zircon-type scandium vanadate (space group No. 141), -3.6% [001] uniaxial strain
functional: PET-MAD-S 1.6 (machine-learned potential)
elastic strain energy: 13.66 meV/atom
axial stress under uniaxial loading (tensile positive): -10.61 GPa

NbPbS3 (space group No. 221)
functional: LDA+SOC
calculated band gap: 0.00 eV
measured: NbPbS3 (tetragonal): band gap = 0 eV (a metal, no gap)

Lu3N5O2Ta2 (space group No. 139)
functional: MACE-MPA-0 (machine-learned potential)
volume per atom: 13.1 Å³/atom

CoRu2Ni (space group P4/mmm)
functional: GGA-PBEsol
formation energy from the elements: 0.16 eV atom⁻¹

C10H4F2O2Te (space group No. 62)
functional: HSE06+D3
crystallographic density Dx: 2.241 g/cm3
average nearest-neighbour interatomic distance: 1.274 Å
length of lattice vector a: 20.28 Å
unit-cell parameter b: 11.30 Å
c-axis length: 4.159 Å
mean bond length between the Te site and its 2 nearest neighbours: 2.042 Å

Cd3Zn5S4Se4 (space group P3m1), at 2 GPa
functional: HSE
volume per atom: 22.9 Å³/atom

WPtS3Te (space group P3m1)
functional: rev-vdW-DF2
volume per atom: 20.3 Å³/atom

SSb2Se2 (space group No. 164), same cell size and shape as In2SSe2
functional: HSE12
calculated smallest direct gap: 0.248 eV
measured: SSb2Se2 (alloy, Pnma): band gap = 1.25 eV (nanostructure, optical absorption)

GaPd2Sc3Zn3 (space group No. 174)
functional: HSE
calculated band gap: 0.00 eV

Cd2S5TeZn4 (space group No. 143), same cell size and shape as Mg2Zn4S5Te
functional: HSE
calculated band gap: 2.82 eV

AgCl6RbSi (space group No. 149)
functional: HSE
calculated smallest direct gap: 4.298 eV

H7SrTa (space group No. 11), under 9 GPa pressure
functional: r²SCAN
remark: doubtful: two programs disagree under PBEsol
effective mass of electrons: 2.04 m0